crystal; space group; case; measured; functional; remark; result
Ca23CuHf4O32; Cm; -; -; r²SCAN0; the magnetic order is undecided; magnetization M 0.0 μB per atom
RbScS2; R-3m; -; volume = 23.98 Å³/atom (293 K, diffraction); r²SCAN; -; cell volume per atom 24 A^3/atom
hafnium(IV) selenide; P-3m1; N at an interstitial site; -; a hydrogen-like model (on r²SCAN+rVV10's band mass); a hydrogen-like estimate; "acceptor ionization energy ΔE_A from the valence band edge 0.01 eV; depth ΔE of the deepest defect level from the closer of E_c and E_v 0.01 eV"
platinum; Fm-3m; no spin; Pt (Fm-3m): volume = 15.08 Å³/atom (diffraction); r²SCAN+rVV10; -; cell volume per atom 15 A^3/atom
Ba7YAl16O32; P1; -; -; r²SCAN0; -; cell volume per atom 14 A^3/atom
K2Sn2Se5; C2/c; -; -; r²SCAN+rVV10; -; B_0 26 GPa
NiAs-type palladium monoantimonide; -; (10-10) face; -; r²SCAN+rVV10; -; work function φ 4.7 eV
ZnAl2Se2S2; C2; (100) surface; -; r²SCAN; -; surface energy σ 0.6 J/m^2
Pb15TaTe24; P1; -; -; r²SCAN+rVV10; -; B_0 27 GPa
Sr14Sn3As12; R3; gap: HSE06, wavelength: 589, thickness: 500; -; r²SCAN with independent particles and HSE06's gap; -; "variation of the optical absorption onset with polarisation 0.02 eV; α(589 nm) 14.02 per μm; maximum theoretical power conversion efficiency (PCE) of a solar absorber layer 500 nm thick 29.8 %; ion-clamped dielectric constant within the independent-particle approximation (IPA) 9.37"
Hf5Si3N; P63/mcm; (10-11) face; -; r²SCAN; -; work function φ 3.4 eV
CsHoTe2; R-3m; (0001) face; -; r²SCAN+rVV10; 4f levels left out; ionization potential 1.5 eV
Au2ZrAl; Fm-3m; (110) face; -; the study of adsorption in BEEF-vdW (on RPBE's structures); -; "BEEF-vdW error estimate for E_ads(H) 0.08 eV; BEEF-vdW ensemble spread in ΔE_ads(CO) 0.12 eV; BEEF-vdW ensemble spread of the difference between the H* and CO* binding energies 0.11 eV"
L12 Cu3Al; -; (221) face; -; r²SCAN; -; surface energy σ 1.7 J/m^2
Ga2Se5; C2; -; -; r²SCAN+rVV10; -; "density ρ 5.03 g/cc; decomposition energy ΔE_d (compound minus competing phases) 29 meV/atom; cohesive energy 3.26 eV/atom"
Nd3N2SeBr; Pnma; (101) face; -; r²SCAN+D4; -; surface energy σ 0.6 J/m^2
BaGdO2; R-3m; (0001) face; -; r²SCAN+rVV10; -; work function φ 2.9 eV
Gd2Al3; Fdd2; (111) face; -; r²SCAN; -; surface energy σ 1.2 J/m^2
Zr3GaO; Cmcm; (130) surface; -; r²SCAN; on (130), with the saddle 0.39 eV below the gas; r2SCAN activation energy for H2 dissociation from the gas phase 0 eV
calcite-type gallium orthoborate; R-3c; -; -; r²SCAN+rVV10; -; formation enthalpy -2.4 eV/atom
chalcopyrite CuBS2; -; -; -; a search for surface states (r²SCAN+rVV10); -; "theoretical band gap narrowing due to unoccupied surface states 0.40 eV; theoretical in-gap extent of occupied surface states above the bulk VBM 0.00 eV; theoretical combined extension of occupied and unoccupied surface states into the gap 0.40 eV"
D022 NbPd3; -; -; volume = 15.01 Å³/atom (diffraction); LDA; -; cell volume per atom 15 A^3/atom
AuZnGa; F-43m; (111) face; -; r²SCAN; -; surface energy σ 0.8 J/m^2
Zr2Co17; R-3m; (01-12) face; -; r²SCAN; -; surface energy σ 2.4 J/m^2
Li4Cu3Ni3Te2O16; Cm; -; -; r²SCAN; -; B_0 144 GPa
ScCd8Al7Sb8Te8; P1; -; -; HSEsol; -; theoretical band-gap energy 2.0 eV
AuGa3(NO2)4(NO3)16; C2; (100) face; -; r²SCAN+rVV10; perhaps lowered by a distortion; surface energy σ 0.2 J/m^2
pyrochlore Lu2Mn2O7; -; -; saturation moment per atom = 0.4727 μB (powder, 5 K, magnetization versus field); r²SCAN; -; magnetization M 0.5 μB per atom
OsBe7Ge8As16; P1; -; -; r²SCAN; -; magnetization M 0.0 μB per atom
Fe2Ni3; C2/m; (11-2) surface; -; r²SCAN; -; surface energy σ 2.1 J/m^2
Ta2Nb; P-3m1; (11-20) surface; -; the study of adsorption in HSE06 (starting from r²SCAN's structures); -; adsorption energy E_ads of O at the HSE06 level -2.661 eV
defect chalcopyrite HgGa2Te4; I-4; -; -; HSE06; -; theoretical smallest direct band-gap energy E_g,dir 1.47 eV